chalcopyrite copper aluminium disulphide, temperature: 300, mass of: Al, mass: 69.7
functional: Boltzmann equation in r2SCAN+rVV10, with Al's mass set to 69.7
mean lattice thermal conductivity at 300 K by the Boltzmann equation in r2SCAN, with one element's mass changed: 10.79 W/(m K)
lattice thermal conductivity in its best direction at 300 K by the Boltzmann equation in r2SCAN, with one element's mass changed: 11.22 W/(m K)
lattice thermal conductivity in its worst direction at 300 K by the Boltzmann equation in r2SCAN, with one element's mass changed: 10.57 W/(m K)
ratio of the best direction's lattice thermal conductivity to the worst's at 300 K by the Boltzmann equation in r2SCAN, with one element's mass changed: 1.06
mean lattice thermal conductivity with one isotope of each element at 300 K by the Boltzmann equation in r2SCAN, with one element's mass changed: 10.85 W/(m K)
mean width of the phonons, as a share of their frequency, at 300 K by the Boltzmann equation in r2SCAN, with one element's mass changed: 2.75 %

PrZn2P2 (praseodymium zinc phosphide) [P-3m1]
functional: r2SCAN meta-GGA
remark: 4f moments left out
net magnetic moment: 0.00 μB per atom

GaZnAsS [R3m]
functional: r2SCAN+rVV10
shear modulus: 41 GPa
Young's modulus: 105 GPa

La4Re6O19 (lanthanum rhenium oxide) [I23]
functional: r2SCAN meta-GGA
volume: 12.8 Å³ per atom

InGe2Bi [I-42d]
functional: r2SCAN+rVV10
density: 6.41 g/cm³
energy above competing phases: 190 meV/atom
cohesive energy: 3.16 eV/atom
states at Fermi level: 0.10 per eV per atom

VBO4 [I-4], (100) facet
functional: r2SCAN meta-GGA
ionization potential: 8.91 eV

Cs2PaF6 (cesium protactinium fluoride) [P-3m1]
functional: r2SCAN+rVV10
highest vibration at Γ, without the longitudinal shift: 527 cm⁻¹

GdPd intermetallic [Cmcm], (111) facet
functional: r2SCAN meta-GGA
surface energy: 1.04 J/m²

Cu2CdSiTeSe3 [Cm]
functional: HSE06 hybrid DFT
lattice thermal conductivity in its best direction at 300 K by the Boltzmann equation in HSE06: 3.23 W/(m K)

MgZnTe2 (magnesium zinc telluride) [P-4m2]
functional: r2SCAN meta-GGA
lattice thermal conductivity in its best direction at 300 K by the Boltzmann equation in r2SCAN: 12.52 W/(m K)

Mg2CdZn2Se5 (magnesium cadmium zinc selenide) [C2]
functional: r2SCAN meta-GGA
net magnetic moment: 0.00 μB per atom

Ti3Pt intermetallic [Pm-3n], (111) facet
functional: r2SCAN meta-GGA
surface energy: 2.19 J/m²

Sc2SiTe [R-3m]
functional: r2SCAN meta-GGA
volume: 23.2 Å³ per atom

SrPd2Zn2 intermetallic [I4/mmm]
functional: r2SCAN meta-GGA
root-mean-square Fermi velocity: 7.11 10⁵ m/s
plasma frequency along a: 5.21 eV
plasma frequency along b: 5.21 eV
plasma frequency along c: 3.03 eV

LiSc3Rh4 [R-3m], (01-15) surface
functional: r2SCAN meta-GGA
surface energy: 1.90 J/m²

Y3Te2 [R-3m]
functional: r2SCAN meta-GGA
formation energy: -1.19 eV per atom

CaGeSe2 [R-3m]
functional: r2SCAN+rVV10
shear modulus: 38 GPa
Young's modulus: 94 GPa

lithium metaborate (LiBO2) [I-42d]
functional: r2SCAN meta-GGA
computed band gap: 8.14 eV
experiment: LiBO2 (P21/c): optical gap 7.56 eV (vacuum-UV transmission cutoff)

Sr2Cu2ZrS5 (strontium copper zirconium sulfide) [C2/m]
functional: an independent-particle absorption spectrum (r2SCAN, shifted to HSE06's gap)
computed height of the onset of absorption above the band gap: 0.26 eV
birefringence at 589 nm: 0.577
refractive index at 589 nm: 2.95

AgMg2GaTe4 (silver magnesium gallium telluride) [I-42m]
functional: r2SCAN meta-GGA
electronic permittivity by r2SCAN: 6.75

Rb2Sn2O3 [Pnma]
functional: r2SCAN+rVV10
net magnetic moment: 0.00 μB per atom

Sr3GeO [Pnma]
functional: PBE0
volume: 25.8 Å³ per atom
experiment: volume 25.73 Å³/atom (diffraction)

CuPt-ordered GaInSb2 [R3m]
functional: HSEsol
formation energy: -0.19 eV per atom

BaZr6O13 (barium zirconium oxide) [P-1]
functional: r2SCANh
computed band gap: 5.33 eV